Simulation summary

crystal & space group & case & experimental value & theory & result \\
\hline
C₃Ta₂Zr & C2/m, No. 12 & C2/m ordering, 44% unlike pairs & - & PET-MAD-S 1.6 (machine-learned potential) & formation enthalpy -0.86 eV per atom \\
ordered Mg₀.₅Zn₀.₅O & R-3m, No. 166 & under uniaxial strain of +1.2% in the [0001] direction & Mg0.5Zn0.5O (alloy, P63mc): band gap 4.5 eV (film) & GW (G₀W₀@PBE) & computed minimum direct band gap 4.474 eV \\
Li₂O₆TeZr & R3, No. 146 & under biaxial strain of +1.6% in the (0001) plane, other dimensions fixed & - & PBE & εs 26.9 \\
PbSe₂Te₂Zn₃ & Cm, No. 8 & +1.2% isotropic strain within the (010) plane & - & PBEsol & E(ε) − E(0) 1.557 meV/atom; average in-plane normal stress (+ tensile, − compressive) 0.822 GPa \\
MoNbS₆V₂ & R3, No. 146 & - & - & PBE & magnetic moment 0.07 Bohr magnetons per atom \\
Al₃Co₄Fe & P4/mmm, No. 123 & - & - & rev-vdW-DF2 & density of states within about 0.2 eV of the Fermi energy 0.398 states/eV per atom; degree of spin polarisation around EF 48.44 %; maximum atom-resolved spin moment 2.774 Bohr magnetons \\
WS2 & - & sheet & - & r2SCAN & electron affinity χ 4.02 eV \\
CGeSi₂ & P-4m2, No. 115 & - & - & WC & density of states within about 0.2 eV of the Fermi energy 0.125 states/eV per atom \\
B₄Os₃V & Cmcm, No. 63 & - & - & PBE & magnetic moment 0.17 Bohr magnetons per atom \\
baddeleyite-type NOTa & - & - & band gap 2.4 eV (powder, diffuse reflectance) & PBEsol & computed band gap Eg 1.87 eV \\
hcp scandium & - & under biaxial strain of +2.25% in the (10-10) plane, other dimensions fixed & unstrained Sc (P63/mmc): band gap 0 eV (a metal, no gap) & r2SCAN & computed band gap Eg 0.00 eV \\
Bi₂Fe₂Rb & I4/mmm, No. 139 & spin-polarized, FM & - & PBEsol & formation enthalpy 0.11 eV per atom \\
h-boron nitride & P6₃/mmc, No. 194 & under uniaxial strain of -2% in the [11-20] direction & unstrained BN (graphite-like, P63/mmc): density 2.25 g/cm³ (crystal specific gravity); unstrained BN (hexagonal, graphite-like, P63/mmc): a = 2.504, c = 6.674 Å & rev-vdW-DF2 & unit-cell parameter c 6.577 Å; density ρ 2.330 g/cc; average nearest-neighbor distance 1.434 Å; shortest bond length from N to its first coordination sphere 1.434 Å; longest N–neighbour distance in the first coordination sphere 1.449 Å; mean strain normal to the load axis 0.168 % \\
Cd₃PSb & Cmme, No. 67 & lattice parameters set to Cd₃PAs values & - & PBEsol & computed band gap Eg 0.00 eV \\
cubic barium titanate & Pm-3m, No. 221 & under biaxial strain of +1.6% in the (001) plane, other dimensions fixed & - & LDA & E(ε) − E(0) 8.195 meV/atom; average in-plane normal stress (+ tensile, − compressive) 6.796 GPa \\
AlHf & P-6m2, No. 187 & under uniaxial strain of +2% in the [1-100] direction & - & PET-OMat-S (machine-learned potential) & E(ε) − E(0) 2.022 meV/atom; σ (uniaxial, tension positive) 1.831 GPa \\